Calculated properties

When BaCd2P2 (No. 164) (light: sun, lifetime: 1, gap: HSE06, bands: semilocal) is calculated with HSE06, with r²SCAN's spin-orbit correction, the theoretical band gap E_g in the photovoltaic cell is 1.52 eV. Experimentally, it has a band gap of 1.51 eV (extrapolated with Varshni's formula, for 0 K, by photoluminescence). We ran G₀W₀@r²SCAN, with r²SCAN's spin-orbit correction on wurtz-stannite Cu2CdSiS4 (light: 520, lifetime: 1, gap: G0W0, bands: semilocal) and found that its theoretical band gap E_g in the photovoltaic cell is 1.89 eV. When Cu2CdSiS4 (Pmn21) is measured, the optical gap is 2.52 eV (at an unstated temperature, by diffuse reflectance spectroscopy). We ran HSE06, with r²SCAN's spin-orbit correction and a shift set by hand on Ga2AlTe3 (No. 12) (light: 638, lifetime: 1, gap: HSE06, bands: semilocal, shift: -0.16) (remark: with an input set by hand) and found that its theoretical band gap E_g in the photovoltaic cell is 1.70 eV. When Er3GaS6 (No. 36) is calculated with HSE06, without spin-orbit coupling (remark: 4f levels left out), the theoretical band gap E_g in the photovoltaic cell is 3.10 eV. Experimentally, Er3GaS6 (Cmc21) has a band gap of 3.08 eV (powder, optical absorption edge). We ran HSE06, with r²SCAN's spin-orbit correction on PbZrS3 (No. 62) and found that its theoretical band gap E_g in the photovoltaic cell is 1.66 eV. When AsSe2 (No. 4) is calculated with HSE06, with r²SCAN's spin-orbit correction, the theoretical band gap E_g in the photovoltaic cell is 1.34 eV. When Li4TiS4 (I-42m) is calculated with HSE06, without spin-orbit coupling, the theoretical band gap E_g in the photovoltaic cell is 3.49 eV. We ran HSE06, with r²SCAN's spin-orbit correction on orthorhombic GeS (Pnma) and found that its theoretical band gap E_g in the photovoltaic cell is 1.68 eV. When it is measured, the band gap is 1.8 eV (orthorhombic). We ran HSE06, with r²SCAN's spin-orbit correction on PtAs2 (No. 15) and found that its theoretical band gap E_g in the photovoltaic cell is 1.07 eV. Experiment gives PtAs2 (Pa-3) a band gap of 0.8 eV (polycrystal, thermal gap, approximate, sintered sample, from 700-1000 K data, resistivity vs temperature). We ran HSE06, with r²SCAN's spin-orbit correction on Ca2CdAs2 (Cmc21) and found that its theoretical band gap E_g in the photovoltaic cell is 1.43 eV. Experimentally, it has a band gap of 1.0 eV (UV/vis absorption). When Sc2TeSe2 (No. 70) (light: lamp, lifetime: 1, gap: HSE06, bands: semilocal) is calculated with HSE06, with r²SCAN's spin-orbit correction, the theoretical band gap E_g in the photovoltaic cell is 0.71 eV. When Na2PdSe2 (No. 36) is calculated with HSE06, with r²SCAN's spin-orbit correction, the theoretical band gap E_g in the photovoltaic cell is 1.57 eV. When Ag2Ga2SeS3 (C2) is calculated with HSE06, with r²SCAN's spin-orbit correction, the theoretical band gap E_g in the photovoltaic cell is 2.00 eV. When Sm2O2Se (No. 164) is calculated with HSE06, without spin-orbit coupling (remark: 4f levels left out), the theoretical band gap E_g in the photovoltaic cell is 3.11 eV. We ran HSE06, with r²SCAN's spin-orbit correction on CdGaSbTe (No. 31) (light: lamp, lifetime: 1, gap: HSE06, bands: semilocal) and found that its theoretical band gap E_g in the photovoltaic cell is 0.74 eV. When Bi6TiO8(PO4)2 (C2) is calculated with HSE06, with r²SCAN's spin-orbit correction, the theoretical band gap E_g in the photovoltaic cell is 4.15 eV. We ran G₀W₀@r²SCAN, with r²SCAN's spin-orbit correction on MoTeSe (P-3m1) (light: 520, lifetime: 1, gap: G0W0, bands: semilocal) and found that its theoretical band gap E_g in the photovoltaic cell is 0.86 eV. We ran HSE06, with r²SCAN's spin-orbit correction on cadmium thiogallate (CdGa2S4) and found that its theoretical band gap E_g in the photovoltaic cell is 3.28 eV. Measurements on CdGa2S4 (I-4) find a band gap of 3.44 eV (defect chalcopyrite, 298 K). We ran HSE06, with r²SCAN's spin-orbit correction on ZnBe3Te4 (P-43m) and found that its theoretical band gap E_g in the photovoltaic cell is 2.41 eV. When GeP2S6 (No. 146) (light: sun, lifetime: 1, gap: G0W0, bands: semilocal) is calculated with G₀W₀@r²SCAN, with r²SCAN's spin-orbit correction, the theoretical band gap E_g in the photovoltaic cell is 1.97 eV. When LaSiTe3 (No. 148) (light: lamp, lifetime: 1, gap: HSE06, bands: semilocal) is calculated with HSE06, with r²SCAN's spin-orbit correction, the theoretical band gap E_g in the photovoltaic cell is 1.56 eV.